First-principles data

Calculations on In2LiGe (indium lithium germanide) (space group F-43m) with PET-OMAD-S (machine-learned potential) yield a cell volume per atom of 21.4 A^3/atom.
With DFT (PBEsol), we obtain for GaAlNAs (space group P3m1) (-1% biaxial strain in the (0001) plane) a cell volume per atom of 16.2 A^3/atom.
Calculations on Ni4GeSi3 (space group Pm) with PET-OMat-S (machine-learned potential) yield a cell volume per atom of 12.5 A^3/atom.
Calculations on CSi2 (space group P3m1) with rev-vdW-DF2 yield a cell volume per atom of 12.9 A^3/atom.
With PET-OMat-S (machine-learned potential), we obtain for Sn4S5Se3 (space group Cm) (-3.6% uniaxial strain along [010]) a cell volume per atom of 25.1 A^3/atom.
With DFT (PBE), we obtain for the Co-Cu-Sn compound CoCu2Sn (space group P4/mmm) a cell volume per atom of 13.8 A^3/atom.
With DFT (PBE), we obtain for the Mn-Fe-Co-Ni compound MnFe3Co2Ni2 (space group Fmmm) (+1% isotropic strain within the (001) plane) a cell volume per atom of 11.8 A^3/atom.
Calculations on Cd5SnS2Se4 (space group P3m1) with PBE+D3 yield a cell volume per atom of 28.5 A^3/atom.
Calculations on SrMg (space group Pm-3m) with DFT (PBE) yield a cell volume per atom of 37.0 A^3/atom.
Experiment gives unstrained Zn2As2O7 (C2/c) a volume of 12.13 Å³/atom (240 K, diffraction). With MACE-MPA-0 (machine-learned potential), we obtain for zinc pyroarsenate (space group C2/m) (+2.4% isotropic strain within the (010) plane) a cell volume per atom of 12.8 A^3/atom.
Calculations on PtPdGeSi (space group P21/m) (-0.5% biaxial strain in the (100) plane) with CHGNet 0.3.0 (machine-learned potential) yield a cell volume per atom of 16.2 A^3/atom.
Experiment gives BiI (C2/m) a volume of 39.78 Å³/atom (diffraction). With PBE+D3(BJ), we obtain for bismuth monoiodide (space group F-43m) a cell volume per atom of 51.4 A^3/atom.
Experiment gives unstrained CoSi2 (Fm-3m) a volume of 12.87 Å³/atom (diffraction). Calculations on fluorite-type CoSi2 (space group Fm-3m) (-2.25% biaxial strain in the (110) plane) with r2SCAN meta-GGA yield a cell volume per atom of 12.3 A^3/atom.
With DFT (PBE), we obtain for Pb4S3Se (space group R-3m) (at p = 6 GPa) a cell volume per atom of 25.3 A^3/atom.
With DFT (PBEsol), we obtain for WCoGe (tungsten cobalt germanide) (space group P-62m) (-3% isotropic strain within the (10-10) plane) a cell volume per atom of 12.9 A^3/atom.
Measurements on unstrained LaAlO3 (Pm-3m) find a volume of 11.08 Å³/atom (diffraction). With DFT (PBE), we obtain for cubic lanthanum aluminate (space group Pm-3m) (uniaxial [110] strain of +3%) a cell volume per atom of 11.3 A^3/atom.